First-principles data

Be2Zn5S7 in R3m, +2% biaxial strain in the (0001) plane by HSE → volume 18.9 Å³ per atom
monoclinic Zr10PdPt in C2/m by HSE → volume 21.4 Å³ per atom
hexagonal PbTe in P63/mmc, +1% uniaxial strain along [0001] by GFN1-xTB (tight binding) → volume 30.1 Å³ per atom [measured: unstrained PbTe (Fm-3m): volume 33.61 Å³/atom (298 K, diffraction)]
Li2CN2 in I4/mmm, -1% biaxial strain in the (001) plane by DFT-LDA → volume 10.8 Å³ per atom [measured: unstrained Li2CN2 (I4/mmm): volume 11.78 Å³/atom (diffraction)]
Au2SnBi in Pmma by GGA-PBEsol → volume 23.9 Å³ per atom
trigonal Tl2Te in P-3m1 by r²SCAN → volume 36.3 Å³ per atom [measured: Tl2Te (C2/c): volume 32.68 Å³/atom (293 K, diffraction)]
C2N2S2Se in Pnma, at 1 GPa by r2SCAN+D4 → volume 18.2 Å³ per atom [measured: C2N2S2Se (Pnma) at ambient pressure: volume 20.39 Å³/atom (diffraction)]
trigonal BaFeSbO6 in P312, spins ferromagnetic by r²SCAN → volume 14.6 Å³ per atom
B8 BaO, at 12 GPa by r²SCAN → volume 18.2 Å³ per atom
tetragonal Cs2Eu2AsSb in P4mm by r²SCAN → volume 43.0 Å³ per atom
tetragonal HfCuIr2Co2Al2 in P-4m2 by r²SCAN → volume 13.4 Å³ per atom
tetragonal ordered ZnS0.8Te0.2 in I-4 by r²SCAN → volume 21.1 Å³ per atom